Computed values

Compound & Symmetry & System & lab value & Theory & Remark & Result \\
\hline
AlCu & No. 166 & - & - & GGA-PBEsol & - & ρλ perpendicular to the c-axis 6.655 10⁻¹⁶ Ω m²; ρλ along the c-axis 9.915 10⁻¹⁶ Ω m² \\
C15 Ir2Y & No. 227 & - & volume = 17.58 Å³/atom (diffraction) & GGA-PBE & - & average volume per atom 18 Å3/atom \\
rock salt CaS & No. 225 & +0.75% isotropic strain within the (001) plane & - & GLLB-SC & doubtful & me* 0.44 m₀ \\
Al3Ru2 & No. 139 & - & - & GGA-PBEsol & - & electron-phonon resistivity at 300 K 9 uOhm cm \\
C2PSc2 & No. 139 & - & - & AM05 & - & calculated bandgap 0.0 eV \\
Mg4SnSi & P4/mmm & - & - & GGA-PBE & - & calculated bandgap 0.0 eV \\
Al2PSb & No. 115 & - & - & GGA-PBEsol & - & Voigt–Reuss–Hill shear modulus 35.98 GPa; Young's modulus (Voigt–Reuss–Hill average) 91.65 GPa; elastic stiffness constant C11 123.6 GPa; elastic stiffness constant C12 28.75 GPa; elastic stiffness constant C13 50.50 GPa \\
Na2Te & No. 225 & at 1.5 gigapascals & - & GGA-PBEsol & - & lowest zone-center optical phonon frequency (negative if imaginary) 155.4 cm-1; κl,avg (300 K) 5.425 W/(m K); mean κ_lat of the monoisotopic crystal at room temperature 5.513 W/(m K) \\
Se4SnZr & No. 82 & - & - & GGA-PBEsol & - & average volume per atom 30 Å3/atom \\
zinc blende AlAs & - & -0.5% uniaxial strain parallel to [001] & unstrained AlAs (F-43m): shear modulus = 42.4 GPa, Young's modulus = 116 GPa & GGA-PBEsol & - & harmonic mean of the directional hole effective masses 0.229 m₀; Voigt–Reuss–Hill shear modulus 39.60 GPa; Young's modulus (Voigt–Reuss–Hill average) 100.6 GPa; E_strain 0.134 meV atom⁻¹; axial stress under uniaxial loading (tensile positive) -0.358 GPa \\
La3NY & No. 221 & - & - & r²SCAN & - & electron-phonon resistivity at 300 K 56 uOhm cm \\
Al3CoCu & No. 156 & - & - & GGA-PBE & doubtful: it includes the strain energy of another functional's geometry & ΔEf -0.4 eV per atom \\
AgCuIn & No. 216 & - & - & revPBE & - & D(E) averaged from about 0.2 eV below to about 0.2 eV above EF 0.401 states/eV per atom; average electron speed at the Fermi level 11.16 10⁵ m/s \\
CN2VZr2 & No. 156 & - & - & GGA-PBE & - & ΔEf -1.2 eV per atom \\
HgGa2Te4 & I-4 & on the lattice of HgIn2Te4 & - & r²SCAN & - & harmonic mean of the directional hole effective masses 0.221 m₀ \\
B2 AgMg & No. 221 & - & a = 3.23 Å (diffraction), density = 6.013 g/cm³ (beta', single crystal, 350 K) & GGA-PBEsol & - & a-axis length 3.284 Å; theoretical density 6.197 g/cm3; average nearest-neighbor distance 2.844 Å; shortest Ag–X distance (X in the first shell) 2.844 Å; longest Ag–X distance (X = first-shell neighbor) 2.844 Å \\
hexagonal La2O2S & No. 164 & +4.5% isotropic strain within the (0001) plane & - & PW91 & doubtful & harmonic mean of the directional hole effective masses 1.968 m₀ \\
β-Sn & I41/amd & +1.5% biaxial strain in the (001) plane & Sn (β-Sn, I41/amd): highest zone-centre phonon = 126.6 cm⁻¹ (Γ5 mode, zero-pressure value of fit to pressure data, Raman spectroscopy) & GGA-PBE & without LO-TO splitting & highest optical phonon frequency at Γ 109 cm-1 \\
rock salt LaS & No. 225 & - & volume = 24.24 Å³/atom (diffraction) & GGA-PBEsol & - & average volume per atom 24 Å3/atom \\
alpha-N2SZr2 & - & - & a = 3.605, c = 6.412 Å (diffraction) & r²SCAN & - & a-axis length 3.619 Å; c 6.438 Å; theoretical density 5.514 g/cm3; average nearest-neighbor distance 2.275 Å \\
Si2Sr & No. 191 & - & - & r²SCAN & - & D(E) averaged from about 0.2 eV below to about 0.2 eV above EF 0.553 states/eV per atom; average electron speed at the Fermi level 6.635 10⁵ m/s; Drude plasma energy ħω_p averaged over directions 5.952 eV; free-carrier plasma energy in the ab plane 6.900 eV; c-axis Drude plasma frequency 3.323 eV; directionally averaged resistivity–mean free path product 10.70 10⁻¹⁶ Ω m² \\
C2Os & No. 59 & - & - & GGA-PBEsol & - & D(E) averaged from about 0.4 eV below to about 0.4 eV above EF 0.294 states/eV per atom; Drude plasma energy ħω_p averaged over directions 5.165 eV; directionally averaged resistivity–mean free path product 12.63 10⁻¹⁶ Ω m² \\
HgNa2O2 & No. 139 & -3% isotropic strain within the (001) plane & - & GGA-PBEsol & - & Voigt–Reuss–Hill shear modulus 26.13 GPa; Young's modulus (Voigt–Reuss–Hill average) 68.36 GPa; elastic stiffness constant C11 98.20 GPa; elastic stiffness constant C12 33.05 GPa; elastic stiffness constant C13 28.11 GPa \\
anti-La2O3-type Mg3Sb2 & - & at 4 gigapascals & Mg3Sb2 (P-3m1) at ambient pressure: band gap = 0.82 eV (0 K) & revTPSS & doubtful: the gap is so narrow that the bands may be crossed or inverted & calculated bandgap 0.1 eV \\
F4KRb3 & No. 221 & - & - & PET-OMAD-S (machine-learned potential) & - & polycrystalline shear wave velocity 2.044 km/s; Debye temperature derived from elastic moduli 244.4 K \\
Br2ClCs3 & No. 164 & - & - & PET-OMAD-S (machine-learned potential) & - & Voigt–Reuss–Hill shear modulus 9.08 GPa; Young's modulus (Voigt–Reuss–Hill average) 22.93 GPa; highest Γ-point phonon frequency of the simulation cell 88.17 cm-1; E_mix (ref. CsCl and CsBr, both Pm-3m) 5.542 meV atom⁻¹; Poisson's ratio νH in the Hill approximation 0.263; vL (polycrystal) 2.508 km/s \\
CdS2Zn & No. 115 & - & - & GGA-PBE & - & average volume per atom 23 Å3/atom \\
wurtzite CdS & P63mc & - & hole mass = 0.8 m_e (density-of-states) & TASK & - & harmonic mean of the directional hole effective masses 0.479 m₀ \\
TlGaSe2 & I4/mcm & - & volume = 26.01 Å³/atom (diffraction) & GGA-PBEsol & - & average volume per atom 25 Å3/atom \\
Fe2Se3S & Pm & - & - & GGA-PBEsol & - & theoretical density 6.930 g/cm3; average nearest-neighbor distance 2.278 Å; average distance d_avg from S to the 4 nearest atoms 2.315 Å; average distance d_avg from Se to the 4 nearest atoms 2.370 Å \\
SnSiO4 & I-4 & - & - & GGA-PBEsol & - & calculated bandgap 3.3 eV \\
Ga2N3Sc & No. 119 & at the lattice parameters of Ga2AlN3 & - & GGA-PBEsol & - & average nearest-neighbor distance 1.914 Å; mean Sc-site bond distance (CN = 4) 1.997 Å \\